Computed values

Within PBEsol, MgAgSb (F-43m) is found to have an a of 6.471 Å, a density of 6.223 g/cm³, an average nearest-neighbor distance ⟨d_NN⟩ of 2.802 Å and an average distance d_avg from Ag to the 8 nearest atoms of 2.802 Å.
Within PBEsol, Ruddlesden-Popper Sr2TiO4 (I4/mmm) (-3% biaxial strain in the (001) plane) is found to have an a of 3.760 Å, a c-axis lattice parameter of 12.78 Å, a density of 5.278 g/cm³, an average nearest-neighbor distance ⟨d_NN⟩ of 2.094 Å, a min. Ti–1NN distance of 1.880 Å and a longest Ti–neighbour distance in the first coordination sphere of 2.023 Å. As measured, unstrained Sr2TiO4 (I4/mmm) has a density of 4.7 g/cm³. As measured, unstrained Sr2TiO4 (tetragonal layered perovskite, I4/mmm) has a = 3.876, c = 12.561 Å (powder, from SrCO3 + TiO(OH)2, annealed 1100 C, X-ray diffraction).
TiCuAl (No. 107) was studied in PBEsol, where its a equals 2.831 Å, its c-axis lattice parameter equals 10.54 Å, its density equals 5.441 g/cm³ and its average nearest-neighbor distance ⟨d_NN⟩ equals 2.585 Å.
CdZnSSe (No. 156) was studied in PBEsol, where its a equals 4.047 Å, its c-axis lattice parameter equals 6.649 Å, its density equals 5.085 g/cm³ and its average nearest-neighbor distance ⟨d_NN⟩ equals 2.402 Å.
Within PBEsol, antifluorite Li2Se (uniaxial strain ∥ [111]: +2%) is found to have an a of 5.980 Å, a density of 2.885 g/cm³, an average nearest-neighbor distance ⟨d_NN⟩ of 2.579 Å, a min. Se–1NN distance of 2.579 Å, a longest Se–neighbour distance in the first coordination sphere of 2.619 Å and a strain averaged over the two transverse directions of -0.346 %. Experimentally, unstrained Li2Se (Fm-3m) has a density of 2.91 g/cm³. Experimentally, unstrained Li2Se (anti-fluorite, Fm-3m) has a = 6.02 Å (298 K).
brucite MgH2O2 (P-3m1) (+2% biaxial strain in the (0001) plane) was studied in PBE+D3(BJ), where its a equals 3.216 Å, its c-axis lattice parameter equals 4.551 Å, its density equals 2.376 g/cm³, its average nearest-neighbor distance ⟨d_NN⟩ equals 1.197 Å, its min. H–1NN distance equals 0.966 Å and its longest H–neighbour distance in the first coordination sphere equals 0.966 Å. In experiments on unstrained MgH2O2 (brucite type, P-3m1), a = 3.148, c = 4.768 Å (299 K). In experiments on unstrained MgH2O2 (brucite, P-3m1), the density is 2.39 g/cm³ (given as specific gravity).
TaN (P-62m) (at 3 GPa) was studied in PBEsol, where its a equals 5.164 Å, its c-axis lattice parameter equals 2.887 Å, its density equals 14.57 g/cm³, its average nearest-neighbor distance ⟨d_NN⟩ equals 2.071 Å, its min. N–1NN distance equals 2.033 Å and its longest N–neighbour distance in the first coordination sphere equals 2.146 Å. In experiments on TaN (hexagonal, P-62m) at ambient pressure, the density is 14.1 g/cm³ (directly measured, not X-ray density). In experiments on TaN (ε, hexagonal, P-62m) at ambient pressure, a = 5.191, c = 2.906 Å.
Pd (Fm-3m) was studied in PBEsol, where its a equals 3.880 Å, its density equals 12.10 g/cm³ and its average nearest-neighbor distance ⟨d_NN⟩ equals 2.743 Å. In the lab, it shows a = 3.891 Å (fcc) and a density of 12 g/cm³ (cubic, 293 K).
BaGa2H2 (No. 164) was studied in PBEsol, where its a equals 4.483 Å, its c-axis lattice parameter equals 4.779 Å and its density equals 5.566 g/cm³. In the lab, it shows a = 4.529, c = 4.899 Å.
B3 BeSe (uniaxial strain ∥ [111]: +0.75%) was studied in PBEsol, where its a equals 5.143 Å, its density equals 4.296 g/cm³, its average nearest-neighbor distance ⟨d_NN⟩ equals 2.225 Å, its min. Be–1NN distance equals 2.225 Å, its longest Be–neighbour distance in the first coordination sphere equals 2.234 Å and its strain averaged over the two transverse directions equals -0.126 %. Measurements on unstrained BeSe (sphalerite, F-43m) find a = 5.139 Å (298 K) and a density of 4.315 g/cm³.
Within r²SCAN, T2-MgAl2C2 (No. 164) is found to have an a of 3.369 Å, a c-axis lattice parameter of 5.773 Å, a density of 2.993 g/cm³ and an average nearest-neighbor distance ⟨d_NN⟩ of 2.099 Å. Measurements on it find a = 3.377 Å.
LiBO2 (No. 122) (+0.75% (001) biaxial strain) was studied in PBEsol, where its a equals 4.219 Å, its c-axis lattice parameter equals 6.482 Å, its density equals 2.864 g/cm³, its average nearest-neighbor distance ⟨d_NN⟩ equals 1.606 Å, its min. O–1NN distance equals 1.487 Å and its longest O–neighbour distance in the first coordination sphere equals 1.487 Å. In the lab, unstrained LiBO2 (phase not stated) shows a density of 2.18 g/cm³ (298 K, monoclinic). In the lab, unstrained LiBO2 (γ, I-42d) shows a = 4.196, c = 6.511 Å (X-ray diffraction).
Within PBEsol, ordered Sc0.5Ga0.5N (No. 156) is found to have an a of 3.359 Å, a c-axis lattice parameter of 5.221 Å, a density of 4.646 g/cm³, an average nearest-neighbor distance ⟨d_NN⟩ of 1.984 Å, a min. Ga–1NN distance of 1.945 Å and a longest Ga–neighbour distance in the first coordination sphere of 2.013 Å.
Within PBEsol, TaIrCo2 (No. 123) is found to have an a of 3.721 Å, a c-axis lattice parameter of 3.666 Å, a density of 16.06 g/cm³ and an average nearest-neighbor distance ⟨d_NN⟩ of 2.612 Å.
Within PBEsol, NbW2 (No. 139) is found to have an a of 3.184 Å, a c-axis lattice parameter of 9.598 Å, a density of 15.72 g/cm³ and an average nearest-neighbor distance ⟨d_NN⟩ of 2.744 Å.
Within PBEsol, K2Te (No. 225) (under 3 GPa pressure) is found to have an a of 7.688 Å, a density of 3.008 g/cm³, an average nearest-neighbor distance ⟨d_NN⟩ of 3.329 Å, a min. Te–1NN distance of 3.329 Å, a longest Te–neighbour distance in the first coordination sphere of 3.329 Å and a relative change in volume ΔV/V_0 of -13.83 %. Experiment gives K2Te (fluorite, Fm-3m) at ambient pressure a = 8.15 Å (X-ray diffraction) and a density of 2.51 g/cm³ (X-ray).
TiSiO4 (I-4m2) (-1.2% uniaxial strain along [110]) was studied in PBEsol, where its a equals 3.583 Å, its c-axis lattice parameter equals 9.372 Å, its density equals 3.864 g/cm³, its average nearest-neighbor distance ⟨d_NN⟩ equals 1.798 Å, its min. Ti–1NN distance equals 1.886 Å and its longest Ti–neighbour distance in the first coordination sphere equals 2.029 Å.
Within PBEsol, Ca2PI (R-3m) (at 4 GPa) is found to have an a of 4.135 Å, a c-axis lattice parameter of 21.13 Å, a density of 3.790 g/cm³, an average nearest-neighbor distance ⟨d_NN⟩ of 2.871 Å, a min. I–1NN distance of 3.203 Å and a longest I–neighbour distance in the first coordination sphere of 3.203 Å. Measurements on Ca2PI (R-3m) at ambient pressure find a = 4.31 Å.
rhombohedral NaN3 was studied in PBEsol, where its a equals 3.636 Å, its c-axis lattice parameter equals 15.26 Å, its density equals 1.853 g/cm³, its average nearest-neighbor distance ⟨d_NN⟩ equals 1.512 Å, its min. Na–1NN distance equals 2.502 Å and its longest Na–neighbour distance in the first coordination sphere equals 2.502 Å. As measured, it has a = 3.646, c = 15.223 Å (β, single crystal, X-ray diffraction) and a density of 1.846 g/cm³ (F5_1, trigonal).
Within r²SCAN, LaAuGe (No. 186) is found to have an a of 4.490 Å, a c-axis lattice parameter of 8.216 Å, a density of 9.457 g/cm³ and an average nearest-neighbor distance ⟨d_NN⟩ of 2.804 Å. Experimentally, it has a = 4.462, c = 8.161 Å (diffraction).
Within PBEsol, delafossite CuGaO2 (No. 166) (under 5 GPa pressure) is found to have an a of 2.936 Å, a c-axis lattice parameter of 17.08 Å, a density of 6.459 g/cm³, an average nearest-neighbor distance ⟨d_NN⟩ of 1.868 Å, a min. O–1NN distance of 1.832 Å and a longest O–neighbour distance in the first coordination sphere of 1.975 Å. Experiment gives CuGaO2 (R-3m) at ambient pressure a density of 6.034 g/cm³ (X-ray). Experiment gives CuGaO2 (delafossite, R-3m) at ambient pressure a = 2.98, c = 17.1 Å.
Within PBEsol, ordered Ta0.5Nb0.5C (No. 123) is found to have an a of 3.147 Å, a c-axis lattice parameter of 4.433 Å, a density of 11.27 g/cm³ and an average nearest-neighbor distance ⟨d_NN⟩ of 2.216 Å.
rock-salt BaS (Fm-3m) was studied in r²SCAN, where its a equals 6.422 Å, its density equals 4.249 g/cm³ and its average nearest-neighbor distance ⟨d_NN⟩ equals 3.211 Å. When it is measured, a = 6.384 Å and the density is 4.3 g/cm³ (cubic, 293 K).
Within PBE+D3(BJ), ZrNCl (R-3m) is found to have an a of 3.602 Å, a c-axis lattice parameter of 27.53 Å, a density of 4.533 g/cm³, an average nearest-neighbor distance ⟨d_NN⟩ of 2.335 Å, a min. Cl–1NN distance of 2.749 Å and a longest Cl–neighbour distance in the first coordination sphere of 3.064 Å. In experiments on ZrNCl (R-3m), a = 3.604, c = 27.672 Å (diffraction).
Within PBEsol, NiCuAl2 (No. 123) is found to have an a of 2.894 Å, a c-axis lattice parameter of 5.850 Å, a density of 5.970 g/cm³ and an average nearest-neighbor distance ⟨d_NN⟩ of 2.498 Å.
Within PBEsol, chalcopyrite CuAlS2 is found to have an a of 5.258 Å, a c-axis lattice parameter of 10.46 Å, a density of 3.552 g/cm³, an average nearest-neighbor distance ⟨d_NN⟩ of 2.269 Å and an average distance d_avg from Cu to the 4 nearest atoms of 2.279 Å. When it is measured, a = 5.323 Å and the density is 3.45 g/cm³.
Within r²SCAN, hexagonal Na3Sb (-1% (0001) biaxial strain) is found to have an a of 5.266 Å, a c-axis lattice parameter of 9.483 Å, a density of 2.781 g/cm³, an average nearest-neighbor distance ⟨d_NN⟩ of 3.097 Å, a min. Sb–1NN distance of 3.041 Å and a longest Sb–neighbour distance in the first coordination sphere of 3.430 Å. As measured, unstrained Na3Sb (P63/mmc) has a = 5.366 Å. As measured, unstrained Na3Sb (hexagonal, P63/mmc) has a density of 2.67 g/cm³ (calculated density).
gamma TiAl (+3% (001) biaxial strain) was studied in PBEsol, where its a equals 2.882 Å, its c-axis lattice parameter equals 3.889 Å, its density equals 3.849 g/cm³, its average nearest-neighbor distance ⟨d_NN⟩ equals 2.817 Å, its min. Ti–1NN distance equals 2.817 Å and its longest Ti–neighbour distance in the first coordination sphere equals 2.882 Å. In the lab, TiAl (tetragonal P4/mmm) shows a = 2.826, c = 4.074 Å (phase in multiphase Dy-doped Ti-Al alloy, XRD Rietveld refinement). In the lab, unstrained TiAl (γ, L1_0, P4/mmm) shows a density of 3.837 g/cm³.
BeZnSeTe (R3m) (-2% biaxial strain in the (0001) plane) was studied in PBEsol, where its a equals 3.896 Å, its c-axis lattice parameter equals 19.63 Å, its density equals 5.423 g/cm³, its average nearest-neighbor distance ⟨d_NN⟩ equals 2.308 Å, its min. Se–1NN distance equals 2.205 Å and its longest Se–neighbour distance in the first coordination sphere equals 2.417 Å.
Within PBEsol, cubic NbC (under 2 GPa pressure) is found to have an a of 4.439 Å, a density of 7.967 g/cm³, an average nearest-neighbor distance ⟨d_NN⟩ of 2.220 Å, a min. C–1NN distance of 2.220 Å, a longest C–neighbour distance in the first coordination sphere of 2.220 Å and a relative change in volume ΔV/V_0 of -0.615 %. Experimentally, NbC (Fm-3m) at ambient pressure has a density of 7780 kg/m³ (298 K). Experimentally, NbC (γ, fcc (rock-salt), Fm-3m) at ambient pressure has a = 4.461 Å.
hexagonal GaN (under 8 GPa pressure) was studied in PBEsol, where its a equals 3.140 Å, its c-axis lattice parameter equals 5.117 Å, its density equals 6.363 g/cm³, its average nearest-neighbor distance ⟨d_NN⟩ equals 1.920 Å, its min. Ga–1NN distance equals 1.920 Å and its longest Ga–neighbour distance in the first coordination sphere equals 1.926 Å. In experiments on GaN (P63mc) at ambient pressure, the density is 6.15 g/cm³ (298 K). In experiments on GaN (wurtzite, P63mc) at ambient pressure, a = 3.189, c = 5.186 Å (298 K).
AlB2N2P (No. 119) (+2.4% (001) biaxial strain) was studied in PBEsol, where its a equals 3.041 Å, its c-axis lattice parameter equals 12.45 Å, its density equals 3.103 g/cm³, its average nearest-neighbor distance ⟨d_NN⟩ equals 1.790 Å, its min. Al–1NN distance equals 1.877 Å and its longest Al–neighbour distance in the first coordination sphere equals 1.877 Å.